Lattice constant c, by material and method

### ZrCuSiP (P4/nmm)
| source | value | notes |
|---|---|---|
| GGA-PBEsol | 9.356 Å | calculated |
| r²SCAN | 9.51 Å | calculated |
| experiment | 9.446 Å | - |
| experiment | 9.447 Å | - |

### SmFeSi (P4/nmm)
| source | value | notes |
|---|---|---|
| GGA-PBEsol | 6.672 Å | calculated |
| experiment | 6.82 Å | PbFCl type |

### YMn6Ge6 (P6/mmm)
| source | value | notes |
|---|---|---|
| r²SCAN | 8.184 Å | calculated |
| GGA-PBE | 8.131 Å | calculated |
| experiment | 8.153 Å | - |

### tetragonal Rh2CoSb
| source | value | notes |
|---|---|---|
| GGA-PBEsol | 7.27 Å | calculated |
| r²SCAN | 7.186 Å | calculated |
| experiment | 7.105 Å | tetragonal D0_22 Heusler, 300 K, powder X-ray diffraction |
| experiment | 7.08 Å | - |